## ordered Mg<sub>0.5</sub>Cd<sub>0.5</sub>O (P-4m2, #115)
PBEsol results
calculated VBM–CBM gap: 0.99 eV

## ilmenite NaSbO<sub>3</sub> (R-3, #148), (10-11) facet, 13.5 Å film
r2SCAN results
calculated VBM–CBM gap: 2.27 eV
observed: bulk NaSbO3 (ilmenite, R-3): band gap 3.6 eV

## Ga<sub>4</sub>Al<sub>2</sub>As<sub>5</sub>P (P1, #1)
HSE06@PBE results
calculated VBM–CBM gap: 1.79 eV

## ordered RuGe<sub>0.5</sub>Si<sub>0.5</sub> (P2<sub>1</sub>, #4), (001) facet, 9.7 Å film
r2SCAN results
calculated VBM–CBM gap: 0.00 eV
observed: bulk RuGe0.5Si0.5 (alloy, P213): band gap 0.2 eV (electrical transport)

## alpha-V<sub>2</sub>O<sub>5</sub>, (010) facet, 5.8 Å film
HSE06 results
calculated VBM–CBM gap: 2.84 eV
observed: bulk V2O5 (orthorhombic layered (Pmmn)): optical gap 2.38 eV (optical reflectance)

## MoSTe (P-3m1)
LDA results
calculated VBM–CBM gap: 0.00 eV

## Bi2Te2Se (R-3m), sheet, 1 layer
PBE+D3(BJ) results
calculated VBM–CBM gap: 0.91 eV
observed: bulk Bi2Te2Se (R-3m): band gap 0.3 eV

## Ba2Te3 (I41md), (110) surface, 9.4 Å film
PBE results
calculated VBM–CBM gap: 0.97 eV